First-principles data

r2SCAN predicts that Mg2Cu (Fddd) has a ρ_calc of 3.50 g/cm3, a decomposition energy (negative if stable) of -32 meV/atom, a crystal binding energy relative to isolated atoms of 2.53 eV atom⁻¹ and a Fermi-level density of states of 0.28 per eV per atom.
G0W0 from r2SCAN predicts that HgV2O6 (C2/m) has a one-shot GW band gap of 3.43 eV.
a calculation of Ce³⁺'s light (PBEsol ΔSCF and a learned potential's force constants) predicts that Gd3Al5O12 (Ia-3d) has a width of each of the two Ce³⁺ emission bands at room temperature of 245 meV.
DD-r2SCANH predicts that CaSiN2 (P212121) has a DD-r²SCANH direct–fundamental gap difference Eg,dir − Eg of 0.00 eV.
r2SCAN+rVV10 predicts that Ga4SbP3 (Pmn21) has a magnetic moment of 0.00 μB per atom.
r2SCAN gives Sc6VO12 (R-3) a formation energy per atom of -3.43 eV atom⁻¹.
r2SCAN+U+rVV10 predicts that Cu2Si2O5 (Aea2) has a magnetic moment of 0.00 μB per atom.
Experimentally, PbO (Pbcm) has a density of 9.45 g/cm³ (β) and a cohesive energy of 3.4134 eV per atom (yellow, 0 K). r2SCAN gives beta-PbO (Pbcm) a ρ_calc of 9.04 g/cm3, a decomposition energy (negative if stable) of 11 meV/atom and a crystal binding energy relative to isolated atoms of 4.07 eV atom⁻¹.
r2SCAN predicts that MnPd3Zn2 (001) (P2/m) (remark: on (001), S next to Pd and Zn, H to Pd) has a kinetic barrier to dissociative adsorption of H2S gas with the r2SCAN meta-GGA of 0.01 eV, a r2SCAN activation energy for dissociation of adsorbed H2S of 0.35 eV and an ETS for H2S dissociation in r2SCAN of 0.01 eV.
HSE06 predicts that Pb3TiO6 (R3) has a calculated minimum direct band gap of 2.91 eV, a calculated band gap with SOC of 2.86 eV, a ρ_calc of 6.66 g/cm3 and a decomposition energy (negative if stable) of 62 meV/atom.
r2SCAN gives MnSc3AlHf2Nb5O24 (P-1) a formation energy per atom of -3.23 eV atom⁻¹.
r2SCAN+rVV10 gives Sr3Zr2NbN6 (C2/m) a formation energy per atom of -1.51 eV atom⁻¹.